First-principles data

We ran SCAN on a sheet of ZrSe3 and found that its electron affinity χ is 4.73 eV.
We ran SevenNet-0 (machine-learned potential) on C2F6O (P21/m) (remark: doubtful: it includes the strain energy of another functional's geometry) and found that its enthalpy of formation is -1.24 eV/atom.
We ran r²SCAN on Sc5GaTe4 (I4/m) and found that its a is 9.256 Å, its c-axis lattice parameter is 5.810 Å, its ρ is 5.369 g/cm^3, its mean distance to the closest neighbouring atom is 2.794 Å, its minimum first-shell coordination distance d_min of Ga is 2.671 Å and its maximum distance from Ga to its first-shell neighbors is 2.905 Å.
We ran DD-r2SCANH on C8H12O4 (P-1, No. 2) (pressurized to 6 GPa) and found that its computed direct band gap is 6.802 eV.
Experiment gives unstrained AuSn4 (Aea2) a volume of 24.84 Å³/atom (diffraction). We ran r²SCAN on eta-AuSn4 (Ccce, No. 68) (+3.6% [100] uniaxial strain) and found that its atomic volume is 25.8 Å³ per atom.
In experiments on CBrN (Pmmn) at ambient pressure, the highest zone-centre phonon is 2190 cm⁻¹ (polycrystal, 78 K, Raman). We ran r2SCAN+D3(BJ) on CBrN (P4/nmm, No. 129) (pressurized to 0.5 GPa) (remark: without LO-TO splitting) and found that its ω_max(Γ) is 2244 cm⁻¹.
When SrHfTeO6 (P312, No. 149) is calculated with MACE-MPA-0 (machine-learned potential), the enthalpy of formation is -2.58 eV/atom.
When UFe2Ge2 (uranium iron germanide) (I4/mmm, No. 139) is calculated with PBEsol+SOC (remark: doubtful), the magnetic moment is 0.00 μB/atom.
When kaliochalcite (KH3Cu2S2O10) is calculated with HSE, the computed band gap is 3.87 eV.
We ran DSH on Ag2I4BrCl (Pm, No. 6) and found that its computed band gap is 2.80 eV.
We ran r²SCAN on the La-Pd-In-Ga compound LaPdInGa2 (Imm2, No. 44) (remark: doubtful) and found that its c-axis lattice parameter is 11.03 Å.
When rhombohedral Bi (-2% (10-10) biaxial strain) is calculated with r2SCAN+D3(BJ), the average DOS within approximately ±0.2 eV of the Fermi level is 0.071 states/eV per atom.